GeSi7C2 (space group Imm2), at 1.5 GPa by SevenNet-0 (machine-learned potential) -> volume 15.4 Å³ per atom
V15Fe (space group Cmmm), at 8 GPa by DFT (PBEsol) -> volume 12.2 Å³ per atom
MnCr2PbSe6 (space group R3) by MACE-MPA-0 (machine-learned potential) -> volume 22.8 Å³ per atom
hexagonal Mg-La-Pt-Ag compound Mg3La3Pt2Ag (space group P-62m, no. 189) by PET-OMat-S (machine-learned potential) -> volume 24.5 Å³ per atom
C18H10Cl2O2S2 (space group P-1) by r²SCAN+D3(BJ)-ATM -> volume 11.1 Å³ per atom [measured: volume = 11.20 Å³/atom (130 K, diffraction)]
LiZn2GaS4 (space group I-42m), -1.6% biaxial strain in the (100) plane by DFT (PBEsol) -> volume 19.0 Å³ per atom
tetragonal lutetium niobium vanadium oxide Lu2NbVO8 (space group I-4m2, no. 119) by HSE06 hybrid DFT -> volume 13.5 Å³ per atom
monoclinic Ca3MgGe4O12 (space group Pm, no. 6) by SevenNet-l3i5 (machine-learned potential) -> volume 10.5 Å³ per atom
trigonal rubidium lithium chromium iodide Rb2LiCrI6 (space group P-3m1, no. 164) by WC -> volume 37.4 Å³ per atom
In6GaP7 (space group R3) by DFT-LDA -> volume 24.0 Å³ per atom
TaW4MoP6 (space group P3m1) by PET-MAD-S 1.6 (machine-learned potential) -> volume 16.6 Å³ per atom
Ga2Al4P5As (space group P3m1) by HSE06 hybrid DFT -> volume 20.8 Å³ per atom
tetragonal ordered Cu4Sn0.5Ge0.5 (space group P422, no. 89), +0.5% uniaxial strain parallel to [110] by r2SCAN meta-GGA -> volume 14.1 Å³ per atom
orthorhombic RuCo2IrRh2Al6 (space group Fmm2, no. 42) by DFT (PBEsol) -> volume 12.6 Å³ per atom
trigonal InSbSSe2 (space group P3m1, no. 156), -1% uniaxial strain parallel to [11-20] by rev-vdW-DF2 -> volume 25.5 Å³ per atom
triclinic C6H4F8N2O6 (space group P-1, no. 2), at 2 GPa by r²SCAN+D3(BJ) -> volume 9.4 Å³ per atom [measured: C6H4F8N2O6 (P-1) at ambient pressure: volume = 11.69 Å³/atom (293 K, diffraction)]